Calculated properties

## In3As2Sb (Pm)
r²SCAN results
heat of formation: -0.32 eV atom⁻¹

## BiScO3 (P3m1)
MACE-MPA-0 (machine-learned potential) results
heat of formation: -2.37 eV atom⁻¹

## Ni2Si (Pnma)
r2SCAN+rVV10 results
remark: doubtful: it includes the strain energy of another functional's geometry
heat of formation: -0.55 eV atom⁻¹
measured: formation enthalpy = -34.1 kcal/mol, or -0.493 eV/atom (orthorhombic, 298 K)

## SnCdO2 (Cm)
PBE+D3(BJ) results
heat of formation: -1.23 eV atom⁻¹

## ordered Si0.5Sn0.5 (Pmma)
PET-OMAD-S (machine-learned potential) results
heat of formation: 0.14 eV atom⁻¹

## Ca3ZnMnO6 (R-3c)
PBE+U results
heat of formation: -2.69 eV atom⁻¹

## ScAs (F-43m)
GGA-PBE results
remark: doubtful: it includes the strain energy of another functional's geometry
heat of formation: -0.87 eV atom⁻¹
measured: ScAs (Fm-3m): formation enthalpy = -268 kJ/mol (298 K, thermochemical tables)

## In4AlBN6 (P3m1)
r²SCAN results
heat of formation: -0.17 eV atom⁻¹

## TaMo4 (R-3m)
LAK results
remark: doubtful: it includes the strain energy of another functional's geometry
heat of formation: 0.37 eV atom⁻¹

## Sn4SSeTe2 (Pm)
rev-vdW-DF2 results
heat of formation: -0.38 eV atom⁻¹

## Ge7Si5 (R3)
LDA results
remark: doubtful: it includes the strain energy of another functional's geometry
heat of formation: 0.03 eV atom⁻¹

## CuCl2 (P4/mmm)
r2SCAN+D3(BJ) results
heat of formation: -0.44 eV atom⁻¹
measured: CuCl2 (C2/m): formation enthalpy = -220.1 kJ/mol, or -0.7604 eV/atom (298 K)

## L12 Pt3In (Pm-3m)
rSCAN results
heat of formation: -0.43 eV atom⁻¹

## LaLuCr2O6 (Pmc21)
PBE+U results
heat of formation: -3.20 eV atom⁻¹

## WVSi2 (Pmc21)
GGA-PBEsol results
remark: doubtful: it includes the strain energy of another functional's geometry
heat of formation: -0.28 eV atom⁻¹

## ZrTaC2 (P2/m)
MACE-MPA-0 (machine-learned potential) results
heat of formation: -0.81 eV atom⁻¹

## BiSbS3 (R3m)
rev-vdW-DF2 results
heat of formation: -0.41 eV atom⁻¹

## Ca2MgPdCd (Imm2)
GGA-PBEsol results
heat of formation: -0.42 eV atom⁻¹

## Ag3NiAl4 (R3)
GGA-PBE results
heat of formation: -0.14 eV atom⁻¹

## InGa2Sb2As (P3m1)
PET-OMat-S (machine-learned potential) results
heat of formation: -0.13 eV atom⁻¹

## MgAgN (F-43m)
GGA-PBE results
heat of formation: 0.25 eV atom⁻¹

## SnMoS2Se2 (P3m1)
PBE+D3(BJ) results
heat of formation: -0.39 eV atom⁻¹

## ordered WNbSe0.5Te3.5 (Pm)
PET-MAD-S 1.6 (machine-learned potential) results
remark: doubtful: it includes the strain energy of another functional's geometry
heat of formation: -0.36 eV atom⁻¹

## ordered Sn0.5Ge0.25Si0.25 (R3m)
LDA results
heat of formation: 0.17 eV atom⁻¹

## Al2H (R-3m)
PET-OMAD-S (machine-learned potential) results
heat of formation: 0.20 eV atom⁻¹

## ordered Sn0.1Si0.4Ge0.5 (I-4)
PET-OMat-S (machine-learned potential) results
heat of formation: 0.04 eV atom⁻¹

## Ga2PCl (P-6m2)
rev-vdW-DF2 results
heat of formation: -0.32 eV atom⁻¹

## CuSbTe2 (R3m)
LDA results
heat of formation: 0.15 eV atom⁻¹

## AlIn3SbN3 (R3m)
GGA-PBEsol results
heat of formation: 0.05 eV atom⁻¹

## ScBi2SbSe6 (R3m)
LDA results
heat of formation: -0.64 eV atom⁻¹

## SrCaZr2O6 (Pmm2)
GGA-PBEsol results
heat of formation: -3.33 eV atom⁻¹

## AuGaCl4 (C2/m)
LDA results
remark: doubtful: it includes the strain energy of another functional's geometry
heat of formation: -0.76 eV atom⁻¹